Calculated properties

## Zr₂W₃Al in #166
hybrid DFT (HSE06) results
calculated energy gap: 0.00 eV

## ThOsH₆ in #166, +2% biaxial strain parallel to (101̄0)
MS-B86bl results
calculated energy gap: 2.15 eV

## 3C-silicon carbide in #216
LAK results
calculated energy gap: 2.18 eV
observed: band gap = 2.4 eV (cubic 3C zincblende)

## cubic trivanadium silicide
HISS results
calculated energy gap: 0.00 eV
observed: band gap = 0 eV (a metal, no gap)

## CaGaN in #129
optB88-vdW results
calculated energy gap: 0.00 eV

## CuO in P42/mmc, -2.4% uniaxial strain along [100]
TM results
calculated energy gap: 0.00 eV

## ordered Sn₀.₂₅Ge₀.₇₅ in #166
HSEsol results
calculated energy gap: 0.00 eV

## Si₃Ge₄ in #166
hybrid DFT (HSE06) results
calculated energy gap: 1.09 eV

## Hg2Cd2S3Te in R3m
DFT (r2SCAN) results
calculated energy gap: 0.00 eV

## AgNi₅ in #47, cell parameters taken from AgCu₅
DFT (PBEsol) results
calculated energy gap: 0.00 eV

## Ca₅As₇P in #8
hybrid DFT (HSE06) results
calculated energy gap: 1.43 eV

## AlN (aluminum nitride) in #136, at 6 GPa
hybrid DFT (HSE06) results
calculated energy gap: 5.41 eV
observed: AlN (2H, P63mc) at ambient pressure: band gap = 6.2 eV (300 K)

## RbMgAgTe₂ in #119, [001] axis strained uniaxially by -1%
GW (G₀W₀@HSE06) results
calculated energy gap: 2.84 eV

## ScInAl₂N₄ in #166, -3.6% biaxial strain parallel to (0001)
B3LYP results
calculated energy gap: 2.79 eV

## CaSb₂TiO₆ in #146
DFT (r2SCAN) results
calculated energy gap: 3.34 eV

## TiNbMoZn in #99, [001] axis strained uniaxially by -1%
WC results
calculated energy gap: 0.00 eV